Calculated properties

r²SCAN predicts that monoclinic TbHO<sub>2</sub> has a largest atomic spin magnetic moment of 5.825 μB. Experimentally, it has an ordered moment of 8.02 μB (for Tb, at 4.2 K, by neutron diffraction, on a powder).
r²SCAN gives the zirconium nitride Zr<sub>4</sub>N<sub>5</sub> (#87) ((001)-plane biaxial strain: +1.6%, cell clamped out of plane) a calculated E<sub>gap</sub> of 0.0 eV.
HSE gives intermetallic TiZnIn<sub>2</sub> (#123) a heat of formation of -0.1 eV/atom.
DFT-LDA predicts that Nb2GeSTe (P3m1) has an atomic volume of 21 Å³/atom.
MVS gives the gold bismuth selenide Au<sub>3</sub>BiSe<sub>4</sub> (#121) an average DOS within approximately ±0.2 eV of the Fermi level of 0.623 states/eV per atom.
PBE0 predicts that SrGaSiH (P3m1) (+2.4% biaxial strain in the (10-10) plane) has a calculated lowest direct band-gap energy E<sub>dir</sub> of 2.253 eV, a strain energy of 7.307 meV atom⁻¹ and an avg. in-plane stress (+ = tension) of 2.583 GPa.
r²SCAN predicts that intermetallic RhIrNi<sub>2</sub>Al<sub>4</sub> (#25) has a calculated E<sub>gap</sub> of 0.0 eV.
WC gives the lanthanum yttrium indium sulfide La<sub>2</sub>YIn<sub>3</sub>S<sub>6</sub> (#12) ((010)-plane biaxial strain: +2.25%, cell clamped out of plane) an electron effective mass of 0.96 m0.
r²SCAN gives B<sub>3</sub>AlP<sub>4</sub> (#38) (remark: without LO-TO splitting) an ω<sub>max</sub>(Γ) of 747 1/cm.
MACE-MPA-0 (machine-learned potential) predicts that intermetallic FeMnCo<sub>2</sub>Pd<sub>8</sub> (#162) has a softest optical mode frequency at q = 0 (negative if unstable) of -34.79 1/cm.
PET-OMat-S (machine-learned potential) gives ordered Ga<sub>0.75</sub>Al<sub>0.25</sub>Sb<sub>0.25</sub>As<sub>0.75</sub> (#156) a softest optical mode frequency at q = 0 (negative if unstable) of 37.72 1/cm.
r²SCAN predicts that intermetallic FePd<sub>8</sub> (#139) has an average DOS within approximately ±0.2 eV of the Fermi level of 0.784 states/eV per atom, a spin polarisation near the Fermi level of -44.15 % and a largest atomic spin magnetic moment of 3.487 μB.
r²SCAN gives LaRhSi2 (Cmcm) (-1% uniaxial strain along [010]) a distance from Si to its farthest first-shell neighbor of 2.498 Å and an average transverse strain of 0.350 %.
HSE gives intermetallic RhCo<sub>2</sub>Ru<sub>2</sub>Al<sub>5</sub> (#123) a calculated E<sub>gap</sub> of 0.0 eV.
GGA-PBEsol predicts that Au<sub>2</sub>SbSe (#166) has a softest optical mode frequency at q = 0 (negative if unstable) of 39.58 1/cm.
MACE-MPA-0 (machine-learned potential) gives intermetallic CoPd<sub>2</sub>Zn (#99) an incompressibility of 149 GPa.